DFT results

[hybrid DFT (HSE06)] NbW₃Al₄ (Pm, monoclinic): mean density of states in a window of roughly ±0.2 eV centred on EF = 0.312 states/eV per atom
[DFT-PBEsol] VIr3 (Pm-3m): mean density of states in a window of roughly ±0.2 eV centred on EF = 0.563 states/eV per atom, mean carrier speed at the Fermi energy = 4.709 10⁵ m/s, direction-averaged Drude plasma frequency = 5.554 eV, direction-averaged resistivity scaling figure of merit (ρ0λ) = 10.37 10⁻¹⁶ Ω m²
[hybrid DFT (HSE06)] SrLaAu₂P₂ (P3̄m1, trigonal), -2.4% strain applied along the [112̄0] axis: mean density of states in a window of roughly ±0.2 eV centred on EF = 0.299 states/eV per atom, strain energy = 5.885 meV per atom, uniaxial stress (+ tensile, − compressive) = -3.358 GPa
[LAK] MgAl₂Si₂ (P3̄m1, trigonal): mean density of states in a window of roughly ±0.2 eV centred on EF = 0.073 states/eV per atom
[hybrid DFT (HSE06)] MgInP (P3m1, trigonal): mean density of states in a window of roughly ±0.2 eV centred on EF = 0.105 states/eV per atom
[hybrid DFT (HSE06)] VNiC (P6̄2m, hexagonal), with the lattice vectors of TiNiC: mean density of states in a window of roughly ±0.2 eV centred on EF = 0.125 states/eV per atom, spin polarization near the Fermi level = 22.68 %, largest atomic spin magnetic moment = 1.234 μ_B
[AM05] YAuInAl4 (P4/mmm), on the lattice of YRhInAl4: mean density of states in a window of roughly ±0.2 eV centred on EF = 0.314 states/eV per atom
[optB88-vdW] Tl2VF6 (Fm-3m) (remark: doubtful: the average over energy may be far from the value at the Fermi level itself, and can even change the other way): mean density of states in a window of roughly ±0.2 eV centred on EF = 0.874 states/eV per atom
[DFT (LDA)] In3Al2Sb3As2 (R3m), at 1.5 GPa: mean density of states in a window of roughly ±0.2 eV centred on EF = 0.032 states/eV per atom
[DFT (r2SCAN)] Zn3Cu (Pmmm): mean density of states in a window of roughly ±0.2 eV centred on EF = 0.239 states/eV per atom, mean carrier speed at the Fermi energy = 11.41 10⁵ m/s, direction-averaged Drude plasma frequency = 9.129 eV, direction-averaged resistivity scaling figure of merit (ρ0λ) = 8.171 10⁻¹⁶ Ω m²
[DFT (r2SCAN)] Sr₃InO (Pm3̄m, cubic), biaxial ε∥ = -2%, (001) plane: mean density of states in a window of roughly ±0.2 eV centred on EF = 0.779 states/eV per atom, direction-averaged Drude plasma frequency = 3.009 eV, unscreened plasma energy in the basal plane = 3.236 eV, ħω_p,c = 2.492 eV, direction-averaged resistivity scaling figure of merit (ρ0λ) = 23.11 10⁻¹⁶ Ω m², ab-plane ρ × λ = 19.56 10⁻¹⁶ Ω m²
[DFT (r2SCAN)] Ga₃NAs₂ (Imm2, orthorhombic): mean density of states in a window of roughly ±0.2 eV centred on EF = 0.020 states/eV per atom
[DFT (r2SCAN)] Ba₂N (P4/nmm, tetragonal), with the lattice vectors of Ba₂O: mean density of states in a window of roughly ±0.2 eV centred on EF = 0.575 states/eV per atom, direction-averaged Drude plasma frequency = 2.296 eV, unscreened plasma energy in the basal plane = 2.751 eV, ħω_p,c = 0.818 eV, direction-averaged resistivity scaling figure of merit (ρ0λ) = 38.82 10⁻¹⁶ Ω m², ab-plane ρ × λ = 27.05 10⁻¹⁶ Ω m²
[hybrid DFT (HSE06)] ScPtGa (P6̄2m, hexagonal): mean density of states in a window of roughly ±0.2 eV centred on EF = 0.507 states/eV per atom
[DFT (LDA)] V₃AuCu (I4mm, tetragonal): mean density of states in a window of roughly ±0.2 eV centred on EF = 0.815 states/eV per atom
[DFT (r2SCAN)] Pt₂RhCu₅ (I4/mmm, tetragonal): mean density of states in a window of roughly ±0.2 eV centred on EF = 0.813 states/eV per atom
[r²SCAN+SOC] ZrTaIr₂ (Pm, monoclinic): mean density of states in a window of roughly ±0.2 eV centred on EF = 0.549 states/eV per atom, mean carrier speed at the Fermi energy = 3.963 10⁵ m/s
[DFT-PBEsol] Sr2Au (Cmce), on the lattice of Ba2Au: mean density of states in a window of roughly ±0.2 eV centred on EF = 0.765 states/eV per atom
[DFT-PBEsol] Ta₅Pd₂ (I4/mmm, tetragonal), biaxial ε∥ = +0.8%, (001) plane: mean density of states in a window of roughly ±0.2 eV centred on EF = 0.839 states/eV per atom, strain energy = 2.074 meV per atom, average in-plane normal stress (+ tensile, − compressive) = 2.254 GPa
[DFT (r2SCAN)] ScS (P6₃/mmc, hexagonal): mean density of states in a window of roughly ±0.2 eV centred on EF = 0.535 states/eV per atom, mean carrier speed at the Fermi energy = 4.343 10⁵ m/s, G_VRH = 67.03 GPa, Hill Young's modulus EH = 165.5 GPa, elastic modulus C11 = 167.4 GPa, elastic modulus C12 = 48.21 GPa
[DFT (LDA)] PtTi2S3Se3 (P3m1): mean density of states in a window of roughly ±0.2 eV centred on EF = 0.225 states/eV per atom
[WC] Ta₄Al (I4/m, tetragonal): mean density of states in a window of roughly ±0.2 eV centred on EF = 0.896 states/eV per atom
[hybrid DFT (HSE06)] Mg₆CdZn (I4/mmm, tetragonal): mean density of states in a window of roughly ±0.2 eV centred on EF = 0.306 states/eV per atom
[r²SCAN+SOC] V₅Au (Cmmm, orthorhombic): mean density of states in a window of roughly ±0.2 eV centred on EF = 0.874 states/eV per atom
[optPBE-vdW] HfNbP2 (R3m): mean density of states in a window of roughly ±0.2 eV centred on EF = 0.591 states/eV per atom, mean carrier speed at the Fermi energy = 3.964 10⁵ m/s
[WC] TaSc₂Ru₃ (P4/mmm, tetragonal): mean density of states in a window of roughly ±0.2 eV centred on EF = 0.305 states/eV per atom
[DFT-PBEsol] delta-Al₃Ni₂ (P3̄m1, trigonal), shear strain of +0.75% between the [0001] and [112̄0] directions: mean density of states in a window of roughly ±0.2 eV centred on EF = 0.260 states/eV per atom, strain energy = 0.215 meV per atom, τ = 0.696 GPa
[DFT-PBEsol] SrMnGe (P4/nmm, tetragonal): mean density of states in a window of roughly ±0.2 eV centred on EF = 0.674 states/eV per atom, spin polarization near the Fermi level = -32.64 %, largest atomic spin magnetic moment = 2.293 μ_B [measured: ordered moment 3.29 μB (powder, for Mn, neutron diffraction)]
[rMS-RPBEl] IrAg₇ (Fm3̄m, cubic): mean density of states in a window of roughly ±0.2 eV centred on EF = 0.414 states/eV per atom
[DFT (LDA)] MgLaCd₂ (Fm3̄m, cubic): mean density of states in a window of roughly ±0.2 eV centred on EF = 0.415 states/eV per atom, mean carrier speed at the Fermi energy = 7.070 10⁵ m/s
[DFT (r2SCAN)] WIr₂In (P4/mmm, tetragonal): mean density of states in a window of roughly ±0.2 eV centred on EF = 0.423 states/eV per atom, mean carrier speed at the Fermi energy = 7.243 10⁵ m/s, direction-averaged Drude plasma frequency = 6.519 eV, unscreened plasma energy in the basal plane = 6.415 eV, ħω_p,c = 6.721 eV, direction-averaged resistivity scaling figure of merit (ρ0λ) = 9.201 10⁻¹⁶ Ω m²
[DFT (r2SCAN)] MnCo₄Ga₃ (R3̄m, rhombohedral): mean density of states in a window of roughly ±0.2 eV centred on EF = 0.538 states/eV per atom, spin polarization near the Fermi level = 25.60 %, largest atomic spin magnetic moment = 3.362 μ_B